Crystal & Symmetry & Case & Theory & Remark & Result & measured \\
\hline
α-GeTe & R3m & -1% isotropic strain within the (11-20) plane & GGA-PBE & without LO-TO splitting & highest optical phonon frequency at Γ 141 cm-1 & unstrained GeTe (rhombohedral, R3m): highest zone-centre phonon 122 cm⁻¹ (A1 mode, Raman) \\
4H-SiC & - & +1.5% isotropic strain within the (0001) plane & PET-OMat-S (machine-learned potential) & - & E_strained − E_unstrained 8.220 meV atom⁻¹; average in-plane normal stress (+ tensile, − compressive) 8.098 GPa & - \\
Zr2HfLi & Pmm2 & - & SCAN & - & DOS near E_F (about ±0.2 eV) 1.159 states/eV per atom; avg. Fermi velocity v_F 2.536 10⁵ m/s & - \\
HfWZr2Se8 & - & nanosheet & GGA-PBE & - & computed band gap 0.00 eV & - \\
Cd3ZnTe4 & P-43m & uniaxial strain ∥ [110]: -2.4% & MACE-MPA-0 (machine-learned potential) & without LO-TO splitting & highest optical phonon frequency at Γ 152 cm-1 & - \\
Al2Ta3Ti3C4 & P-3m1 & +1.5% shear deformation between [1-100] and [0001] & GGA-PBEsol & - & average nearest-neighbor distance 2.234 Å; minimum first-shell distance around Ta 2.132 Å; longest Ta bond length in the first coordination shell 2.224 Å & - \\
cubic LaAlO3 & Pm-3m & +4.5% biaxial strain in the (111) plane, other dimensions held & GGA-PBE & - & electron effective mass m* 0.66 m0 & - \\
Sn2FeMgH6 & Amm2 & - & GGA-PBEsol & - & DOS near E_F (about ±0.2 eV) 0.278 states/eV per atom; spin polarization P close to the Fermi level -34.90 %; largest local spin magnetic moment μ_spin 1.590 Bohr magnetons & - \\
matlockite-type BaFCl & P4/nmm & - & GGA-PBE & - & computed band gap 5.47 eV & - \\
NbW2MoS8 & P3m1 & -1% biaxial strain in the (0001) plane & GFN1-xTB (tight binding) & - & cell volume per atom 16.7 Å³/atom & - \\
CdPbSSe & P-6m2 & external pressure of 3 GPa & PBEsol+D3(BJ) & - & cell volume per atom 28.3 Å³/atom & - \\
Ga3InO6 & Cm & -2.4% (100) biaxial strain, out-of-plane dimension fixed & GFN1-xTB (tight binding) & - & E_strained − E_unstrained 8.628 meV atom⁻¹; average in-plane normal stress (+ tensile, − compressive) -4.819 GPa & - \\
WTiO5 & Pm & external pressure of 2.5 GPa & r2SCAN0 & - & computed E_g (direct) 3.473 eV & - \\
LiBeSb & P63mc & - & PET-MAD-S 1.6 (machine-learned potential) & - & cell volume per atom 16.9 Å³/atom & volume 16.78 Å³/atom (diffraction) \\
WMg & Cmmm & -1.5% isotropic strain within the (001) plane & GGA-PBEsol & - & longest Mg bond length in the first coordination shell 3.294 Å; out-of-plane strain normal to (001) 0.648 % & - \\
AlGaIn2O6 & P-6m2 & - & PBEsol+D3 & - & cell volume per atom 11.3 Å³/atom & - \\